Q: What does r2SCAN give for rhombohedral vanadium oxide (VO) in R3̄?
A: The computed band gap is 0.27 eV.

Task: estimate the r2SCAN+rVV10 result for Tl13Sb5O2 in P-1.
Answer: computed band gap 0.00 eV

Q: What does r2SCANh give for TlGa19As20 in I-4?
A: The computed band gap is 1.33 eV.

Task: estimate the HSE06 result for orthorhombic CsVTeO₆ in Ima2.
Answer: computed band gap 3.40 eV

Task: estimate the evGW0 result for Sr2SnSiN4 in I-4.
Answer: computed band gap 4.02 eV

As measured, CaO (Fm-3m) has a band gap of 7.0 eV.
Task: estimate the HSE06 result for CaO in I4/m.
Answer: computed band gap 4.27 eV

Q: What does HSE06 give for triclinic lutetium tantalum oxide (Lu₃TaO₇) in P1?
A: The computed band gap is 5.11 eV.

Task: estimate the r2SCAN result for Cs3RbTlAl3S8 in C2.
Answer: computed band gap 2.41 eV

Task: estimate the r2SCANh result for triclinic Y₁₇Fe₆SbO₃₆ in P1.
Answer: computed band gap 2.46 eV

Task: estimate the r2SCAN+D4 result for ErCl2 in R3m (remark: 4f levels left out).
Answer: computed band gap 0.92 eV

Task: estimate the r2SCAN result for tetragonal MgTi₃C₂N₂ in P4/mmm.
Answer: computed band gap 0.00 eV

Task: estimate the HSE06 result for Hf5Ge2Si3O20 in I-4.
Answer: computed band gap 6.48 eV

Task: estimate the HSE06 result for orthorhombic potassium aluminum protactinium nitride (KAlPaN₃) in Cmcm.
Answer: computed band gap 3.54 eV

Task: estimate the HSE06 result for Gd4Cr4SiO20 in I41/a.
Answer: computed band gap 3.33 eV

Task: estimate the r2SCAN result for cubic intermetallic Li₂Au in Fm3̄m.
Answer: computed band gap 0.00 eV

Q: What does HSE06 give for stillwellite-type SrBPO₅?
A: The computed band gap is 7.43 eV.

Q: What does PBEsol give for trigonal sodium titanium oxide (Na₂Ti₄O₉) in P3̄c1?
A: The computed band gap is 3.17 eV.

Q: What does HSE06 give for orthorhombic Mg₂TeSe in Pmmn?
A: The computed band gap is 1.88 eV.

Q: What does r2SCAN+rVV10 give for monoclinic Eu₂CBi in Cc?
A: The computed band gap is 0.00 eV.

Q: What does r2SCAN+rVV10 give for rhombohedral ZnSnBrF₃ in R3m?
A: The computed band gap is 4.27 eV.

When BaHgSe2 (Pmc21) is measured, the band gap is 1.56 eV (optical diffuse reflectance spectroscopy).
Q: What does r2SCANh give for BaHgSe2 in Pca21?
A: The computed band gap is 2.98 eV.

Q: What does r2SCAN+rVV10 give for trigonal Mg₂Al₂Si₆C₇O₃ in P3̄m1?
A: The computed band gap is 1.76 eV.

Q: What does r2SCAN give for tetragonal Ba₂ZnGe₂OS₆ in P4̄2₁m?
A: The computed band gap is 2.65 eV.

Q: What does r2SCAN+rVV10 give for MgGa2Sb2Te in Imm2?
A: The computed band gap is 1.16 eV.

Task: estimate the r2SCAN result for tetragonal intermetallic Hf₃Rh₂Pb₂ in I4/mmm.
Answer: computed band gap 0.00 eV

Task: estimate the r2SCAN result for tetragonal Cs₂Ac₂Ta₃NbO₁₄ in P4mm.
Answer: computed band gap 2.10 eV

Experimentally, SrS (Fm-3m) has a band gap of 4.3 eV (rock salt, indirect).
Q: What does HSE06 give for rock-salt SrS in Fm3̄m?
A: The computed band gap is 3.44 eV.

Task: estimate the r2SCAN result for tetragonal intermetallic Fe₄NiAu₂ in I4/mmm.
Answer: computed band gap 0.00 eV

Task: estimate the HSE06 result for orthorhombic strontium hafnium nitride (SrHf₄N₆) in Cmcm.
Answer: computed band gap 1.35 eV

Task: estimate the HSE06 with spin-orbit coupling result for tetragonal HgB₄As₄S in I4̄.
Answer: computed band gap 1.74 eV

Task: estimate the HSE06 result for monoclinic Sr₂MgTeO₆ in C2/m.
Answer: computed band gap 4.58 eV

Task: estimate the r2SCAN result for monoclinic actinium aluminum oxide (Ac₃AlO₆) in P2₁/c.
Answer: computed band gap 4.50 eV